First-principles data

Y₂Mn₂CoRuGe₄ (space group C222)
functional: MACE-MPA-0 (machine-learned potential)
volume: 17.1 Å^3/atom

ZrP (space group R3m)
functional: r²SCAN-L
volume: 18.7 Å^3/atom
measured: ZrP (Fm-3m): volume = 18.30 Å³/atom (diffraction)

Ta₈Al (space group I4/mmm), +1% biaxial strain parallel to (001)
functional: DFT-PBEsol
volume: 17.6 Å^3/atom

MgLaCuP2 (space group P3m1)
functional: PBEsol+D3(BJ)
volume: 19.4 Å^3/atom